DFT results

At the B1WC level, VNO (space group P21/c, monoclinic) (in the unit cell of NbNO) shows a computed band gap of 1.18 eV.
According to HISS, NiNbTa (space group Ima2, orthorhombic) has a density of states within about 0.4 eV of the Fermi level of 0.684 states/eV per atom, a shear modulus (Hill average) of 86.28 GPa, a Young's modulus (Hill average) of 230.2 GPa, a highest zone-centre vibration of the computed cell of 354.6 cm⁻¹, a Poisson's ratio (Hill average) of 0.334 and a longitudinal speed of sound in a polycrystal of 5.377 km/s.
According to optB88-vdW, CaTe (space group F-43m, cubic) has a volume of 43.9 Å³ per atom. Measurements on CaTe (Fm-3m) find a volume of 31.93 Å³/atom (diffraction).
According to r2SCAN, GaAl3Sb2As2 (space group Pmm2) has an energy of formation of -0.38 eV per atom.
According to r2SCAN, Zn2BeSe2Te (space group P3m1, trigonal) has a volume of 22.7 Å³ per atom.
According to HSE06, SrHfSe3 (space group P-1) has an energy of formation of -1.74 eV per atom.
At the r2SCAN level, GaAuZr4N2 (space group P-6m2, hexagonal) shows a resistivity from phonons at 300 K (in the basal plane) of 30.34 μΩ cm, a resistivity from phonons at 300 K (along c) of 104.0 μΩ cm, an electron-phonon coupling constant λ of 0.460 and an electrons' mean free path at 300 K of 5.282 nm.
At the r2SCAN level, PdSrH6 (space group R-3m, rhombohedral) (uniaxial strain ε = -1.5% along [0001]) shows a mean transverse strain of 0.328 %.